First-principles data

Q: What does r2SCAN+U give for MnB2O4 (I422)?
A: The largest site-resolved magnetic moment is 4.46 Bohr magnetons, the volume magnetization μ0M is 0.00 T and the energy of the lowest non-ferromagnetic order relative to the ferromagnetic state is -17 meV per magnetic atom.

Task: estimate the r2SCANh result for La2PdPtBi2 (I-42d).
Answer: computed energy band gap 0.42 eV

Q: What does r2SCAN+rVV10 give for LiBePS4 (P-42c)?
A: The formation energy is -0.81 eV atom⁻¹.

Q: What does r2SCAN, static, by perturbation theory give for BiCdO2I (I4mm)?
A: The static powder SHG coefficient is 6.95 pm/V and the largest static nonlinear optical coefficient d for parallel polarisations is 14.44 pm/V.

Task: estimate the r2SCAN+rVV10 result for Rb2PtTe (Cmcm).
Answer: volumetric mass density 6.08 g/cm^3, energy above the convex hull of competing phases 182 meV atom⁻¹ and cohesive energy of the solid 3.29 eV atom⁻¹

Task: estimate the DFT (PBE) result for MoH (P63/mmc).
Answer: bulk modulus B0 260 GPa

Q: What does r2SCAN meta-GGA give for wurtzite MnO?
A: The CBM effective mass is 0.39 m_0.

Q: What does r2SCAN meta-GGA give for Ti2Ni2In (P4/mbm)?
A: The volumetric mass density is 7.39 g/cm^3, the energy above the convex hull of competing phases is 5 meV atom⁻¹, the cohesive energy of the solid is 4.65 eV atom⁻¹ and the density of states at the Fermi level is 0.53 per eV per atom.

Q: What does DFT (PBE) give for Cu2Ta3S6 (Cm)?
A: The magnetic moment per atom is 0.00 μB/atom.

Task: estimate the r2SCAN+D4 result for AsNF8 (P1).
Answer: formation energy -1.55 eV atom⁻¹

In experiments on NaAgF4 (I4/mcm), the volume is 13.50 Å³/atom (diffraction).
Q: What does r2SCAN meta-GGA give for NaAgF4 (C2/m)?
A: The mean atomic volume is 14.5 Å^3/atom.

Task: estimate the DFT (PBE) result for WFeP (P-62m).
Answer: largest site-resolved magnetic moment 0.30 Bohr magnetons, volume magnetization μ0M 0.12 T, abs((N_↑ − N_↓)/(N_↑ + N_↓)) at EF 8 % and energy of the lowest non-ferromagnetic order relative to the ferromagnetic state 2 meV per magnetic atom

Task: estimate the DFT (PBE) result for GdPt2BeSi (I4mm).
Answer: magnetic moment per atom 0.00 μB/atom

Q: What does r2SCAN meta-GGA give for Sr2PtN2 (I4/mmm)?
A: The mean atomic volume is 19.1 Å^3/atom.

Task: estimate the PBEsol+DMFT at 600 K result for Mn7O8 (Fm-3m) (double counting: following, kelvin: 600).
Answer: spectral weight on magnetic ions normalised to the total at the poorer edge of the DMFT energy gap, assigned 0 if there is no gap or a broad band sets it 22 %

Q: What does HSE06 hybrid DFT give for Cu2CrO4 (I41/amd)?
A: The electronic band gap at the HSE06 level is 1.56 eV.